revTPSS gives Se5 Th2 (Pbcn, no. 60) a volume of 24.2 Å³/atom. Measurements on it find a volume of 24.07 Å³/atom (diffraction).
r2SCAN+D3 gives 312 MAX phase Ti$_{3}$GeC$_{2}$ a lattice constant a of 3.075 Å and a lattice constant c of 17.709 Å. When it is measured, a = 3.09, c = 17.764 Å (powder X-ray diffraction).
vdW-DF-cx predicts that EuCdGeSe4 (Ama2) has a formation energy of -0.87 eV/atom.
DFT-PBE gives CuInTe2 (I-42d) a bulk modulus of 43 GPa. Measurements on it find a bulk modulus of 45.4 GPa (chalcopyrite).
PBE+D3 predicts that α-iron tetraphosphide has a volume of 14.0 Å³/atom. Measurements on FeP4 (C2221) find a volume of 14.13 Å³/atom (diffraction).
DFT-HSE06 predicts that green phase Y211 has a volume of 13.6 Å³/atom. In the lab, BaY2CuO5 (Pnma) shows a volume of 13.66 Å³/atom (293 K, diffraction).
r2SCANh predicts that ytterbium titanate (Fd$\bar{3}$m, no. 227) has a calculated least direct gap of 2.72 eV.
optB86b-vdW gives filled skutterudite LaFe$_{4}$Sb$_{12}$ an elastic constant C33 of 201 GPa, an elastic constant C44 of 47.5 GPa and an elastic constant C66 of 47.5 GPa.
r2SCAN+D4 predicts that L12-ordered Mn$_{3}$Ir has a volume of 13.8 Å³/atom.
revPBE+D3 predicts that rocksalt titanium carbide (Fm$\bar{3}$m, no. 225) has a bulk modulus of 271 GPa. When TiC (Fm-3m) is measured, the bulk modulus is 242.2 GPa (NaCl structure, from elastic constants).
revPBE predicts that Cu1 Dy1 Ge1 (P6$_{3}$mc, no. 186) has a volume of 19.5 Å³/atom.
r2SCAN0 predicts that Ba3 O13 V4 (C2/c, no. 15) has an electronic permittivity of 3.07.
r2SCAN+rVV10 gives CdCl2-type nickel iodide a spin moment of Ni of 1.40 μB. Experiment gives NiI2 (R-3m) an ordered moment of 1.6 μB (for Ni, at 4.2 K).
BLYP predicts that Al1 Ca2 Nb1 O6 (P2$_{1}$/c, no. 14) (remark: of the electrons alone, at long wavelengths) has a refractive index of 2.12 and a birefringence of 0.0195.
revPBE+D3 gives Cd1 I6 Tl4 (P4/mnc, no. 128) a formation energy of -0.65 eV/atom.
optB88-vdW gives ilmenite magnesium titanate a calculated band gap of 3.56 eV. Experiment gives MgTiO3 (R-3) a band gap of 3.7 eV (geikielite).
DD-RSH-CAM with spin-orbit coupling gives As1 K3 S11 Ta2 (Cc, no. 9) (at the r²SCAN equilibrium geometry) a calculated band gap of 3.46 eV. Experiment gives it an optical gap of 2.21 eV (powder, electronic absorption spectroscopy).
PBE+U gives alpha-manganese molybdate a spin moment of Mn of 4.21 μB.
DFT-HSE06 predicts that jeppeite (potassium hexatitanate) has a calculated least direct gap of 4.62 eV. Experimentally, it has a band gap of 3.5 eV (powder).
revPBE gives rocksalt lithium chloride (Fm$\bar{3}$m, no. 225) a bulk modulus of 27 GPa. Experiment gives it a bulk modulus of 31.8 GPa (adiabatic).
r2SCANh predicts that bismuth copper oxyselenide (P4/nmm, no. 129) has a bulk modulus of 90 GPa. In experiments on BiCuOSe (P4/nmm), the bulk modulus is 83 GPa (powder, synchrotron XRD in diamond anvil cell).
MS2 predicts that Ba4 O10 Ru3 (Cmce, no. 64) has a formation energy of -2.07 eV/atom.
optB86b-vdW predicts that calcium magnesium silicide (Pnma, no. 62) has a longitudinal speed of sound of 6.92 km/s, a transverse speed of sound of 4.30 km/s and a Debye temperature of 499 K.
DD-RSH-CAM predicts that trigonal Te (P3121) (on the r2SCAN+rVV10 structure) (remark: without spin–orbit coupling, which may invert its bands) has a calculated band gap of 0.41 eV. In the lab, it shows a band gap of 0.33 eV.